First-principles data

Task: estimate the PET-OMat-S (machine-learned potential) result for Cu₂SiTe₃ (space group Imm2) (at a pressure of 2 GPa).
Answer: Hill-averaged shear modulus G_H 22.70 GPa, E_VRH 60.65 GPa, ν (Hill average) 0.336, longitudinal sound speed in the polycrystalline material 3.980 km s⁻¹, polycrystalline transverse sound velocity 1.979 km s⁻¹ and Θ_D (elastic) 224.1 K

Q: What does HSE06+D3(BJ) give for C₁₀H₁₈Br₂N₄S₂Sn (space group P1̄) (at a pressure of 3 GPa)?
A: The calculated minimum vertical band gap is 4.600 eV.

Q: What does r²SCAN give for VHfS₄ (space group I4̄) ((110)-layered antiferromagnetic order) (remark: doubtful: it includes the strain energy of another functional's geometry)?
A: The ΔE with respect to the FM-initialized state is 11.07 meV per V atom.

Q: What does PBEsol give for Ni₄AuIn (space group C2/m)?
A: The formation energy per atom is 0.0 eV atom⁻¹.

Q: What does r²SCAN give for LaSnSbO6 (space group P-31c)?
A: The mean atomic volume is 14 Å3/atom.

Task: estimate the r²SCAN result for CdSr₂MoO₅ (space group Immm).
Answer: formation energy per atom -2.3 eV atom⁻¹

Q: What does r²SCAN give for Ru2PdNi3GeSi2 (space group Amm2) (Amm2 order with 33% unlike pairs)?
A: The formation energy per atom is -0.5 eV atom⁻¹.

Q: What does r²SCAN give for RhPt₅Cu₄ (space group P4/mmm)?
A: The density of electronic states g(E) within roughly 0.2 eV on either side of the Fermi level is 1.063 states/eV per atom.

Q: What does PBEsol give for Sc₂Mg₃Ge (space group Pm) (remark: doubtful: it relaxed to a cell whose proportions differ from the given one's by over 8%)?
A: The formation energy per atom is -0.2 eV atom⁻¹.

Task: estimate the LDA result for HfZrTiO₆ (space group I4mm).
Answer: calculated minimum vertical band gap 1.411 eV

Q: What does PBEsol give for Sc3HfAg4 (space group P4/mmm)?
A: The incompressibility is 99 GPa.

Task: estimate the r²SCAN result for RbBaRhF₆ (space group F4̄3m).
Answer: conduction-band effective mass 2.02 m₀

Task: estimate the rMS-RPBEl result for Ti₃AuIn₂ (space group P4/mmm) (under biaxial strain of +1.5% in the (001) plane).
Answer: density of electronic states g(E) within roughly 0.2 eV on either side of the Fermi level 0.877 states/eV per atom, energy difference ΔE with respect to the unstrained lattice 3.624 meV per atom and average of the two in-plane principal stresses (tension taken as positive) 2.334 GPa

Q: What does SevenNet-l3i5 (machine-learned potential) give for ordered Hf₀.₂₅Zr₀.₂₅Ti₀.₅O₂ (space group Cm) (under biaxial strain of -0.8% in the (001) plane)?
A: The energy difference ΔE with respect to the unstrained lattice is 0.954 meV per atom and the average of the two in-plane principal stresses (tension taken as positive) is -1.456 GPa.

Q: What does MACE-MPA-0 (machine-learned potential) give for ordered SrNiSi₀.₅Ge₂.₅ (space group Amm2)?
A: The lowest ω_opt(Γ) (< 0 if imaginary) is 88.00 1/cm.

Task: estimate the PBEsol+SOC result for ilmenite nickel titanium trioxide (space group R3̄) (at a pressure of 8 GPa).
Answer: calculated energy band gap 0.8 eV

Task: estimate the PBEsol result for ScMnH₅ (space group C2/c).
Answer: lowest ω_opt(Γ) (< 0 if imaginary) -295.0 1/cm

Task: estimate the r2SCAN+D3(BJ) result for TaW₃Se₈ (space group P6̄m2) (-1% strain applied along the [112̄0] axis).
Answer: unit-cell edge length c 26.05 Å, ρ 9.081 g/cc, mean NN distance 2.540 Å, shortest W nearest-neighbour distance 2.532 Å, d_max from W to its first coordination shell 2.541 Å and mean transverse normal strain 0.195 %

Task: estimate the rSCAN result for Mg₂HgO₃ (space group P2/m) (at the lattice parameters of Mg₂CdO₃).
Answer: photon energy at which the absorption coefficient reaches 10 μm⁻¹ 2.753 eV, R(589 nm) 17.12 %, n(589 nm) 2.400, optical constant k at λ = 589 nm 0.148, n(193 nm) 1.792 and optical constant k at λ = 193 nm 0.970

Task: estimate the r²SCAN result for Ni2Cu7 (space group Immm) (on the lattice of Ag2Cu7).
Answer: magnetic moment per atom 0.1 μ_B/atom

Task: estimate the mBEEF result for CdBe₃S₃Se (space group Pmm2).
Answer: calculated minimum vertical band gap 3.384 eV

Task: estimate the PBEsol result for Mo₁₆AgAu (space group C2/m) (+1.6% strain applied along the [100] axis).
Answer: mean atomic volume 16 Å3/atom

Task: estimate the DD-r2SCANH result for wurtzite zinc telluride (under biaxial strain of -2.4% in the (101̄0) plane).
Answer: calculated energy band gap 2.3 eV
Experimentally, ZnTe (P63mc) has a band gap of 2.3 eV (nanostructure, micro-photoluminescence of single nanowires at room temperature).

Q: What does HSE06 give for CaAgBi (space group P63mc)?
A: The mean atomic volume is 27 Å3/atom.

Task: estimate the MS-B86bl result for MnNi₂Li (space group Fm3̄m).
Answer: mean atomic volume 11 Å3/atom

Q: What does r²SCAN give for ordered InZr₀.₅Ti₀.₅F₅ (space group C2/m) (remark: doubtful)?
A: The conduction-band effective mass is 9.23 m₀.

Q: What does r²SCAN give for FeAl₆Ge₂ (space group P6̄2m) (remark: without LO-TO splitting)?
A: The highest-frequency Γ mode without LO–TO splitting is 336 1/cm.

Q: What does PBEsol give for bismuth iridate pyrochlore (under biaxial strain of -1.5% in the (111) plane)?
A: The calculated energy band gap is 0.0 eV.
As measured, unstrained Bi2Ir2O7 (Fd-3m) has a band gap of 0 eV (a metal, no gap).

Q: What does vdW-DF-cx give for Ba2SrI6 (space group P-62m) (+0.8% uniaxial strain along [11-20])?
A: The energy difference ΔE with respect to the unstrained lattice is 0.243 meV per atom and the axial stress under uniaxial loading (tensile positive) is 0.246 GPa.

Task: estimate the r2SCAN+D3(BJ) result for PtN₂O₂ (space group R3̄m) (-1.2% strain applied along the [11̄00] axis).
Answer: cell parameter a 3.119 Å, ρ 6.328 g/cc, mean NN distance 1.661 Å, shortest Pt nearest-neighbour distance 2.030 Å, d_max from Pt to its first coordination shell 2.037 Å and mean transverse normal strain 0.382 %

Q: What does HSE06 give for B7N4P3 (space group I-4m2) (+3% uniaxial strain along [100], other dimensions held)?
A: The calculated energy band gap is 1.4 eV.

Task: estimate the PET-OMat-S (machine-learned potential) result for Al₄BiAs₂ (space group P1).
Answer: Hill-averaged shear modulus G_H 19.60 GPa, E_VRH 51.82 GPa, ν (Hill average) 0.322, longitudinal sound speed in the polycrystalline material 3.978 km s⁻¹, polycrystalline transverse sound velocity 2.037 km s⁻¹ and Θ_D (elastic) 237.4 K